First-principles data

Cs3PS3 in R3m, No. 160, uniaxially strained by -1.5% along [1-100] by r2SCAN => V/N 34.1 Å^3/atom
SnSc4N2S in P-6m2, No. 187 by r2SCAN+SOC => V/N 15.7 Å^3/atom
CdZnAl2In2O8 in Cm by r2SCAN+rVV10 => V/N 11.6 Å^3/atom
Heusler InPd2Mn, pressurized to 10 GPa by rMS-RPBEl => V/N 15.2 Å^3/atom
PbSiC in Cm, No. 8 by r2SCAN => V/N 22.5 Å^3/atom
Fe6SiGe2 in P-62m, No. 189 by optB88-vdW => V/N 12.2 Å^3/atom
SiH3Br (bromosilane) in Pmn21, No. 31 by HSE06+D3 => V/N 19.7 Å^3/atom
Bi2TmO4Br in P4/mmm, No. 123, -1.5% biaxial strain parallel to (001) by MACE-MPA-0 (machine-learned potential) => V/N 17.2 Å^3/atom; vs lab value: unstrained Bi2TmO4Br (P4/mmm): volume = 16.95 Å³/atom (diffraction)
AlAs (aluminum arsenide), uniaxially strained by -3% along [110] by PBEsol => V/N 22.5 Å^3/atom; vs lab value: unstrained AlAs (F-43m): volume = 22.67 Å³/atom (diffraction)
Ga2AsSb in P3m1, No. 156 by WC => V/N 25.8 Å^3/atom
BiCa4Te2I in I4/mmm, No. 139 by r2SCAN => V/N 33.5 Å^3/atom
InSbS in C2/m, No. 12 by PET-OMat-S+D3(BJ) (machine-learned potential) => V/N 28.1 Å^3/atom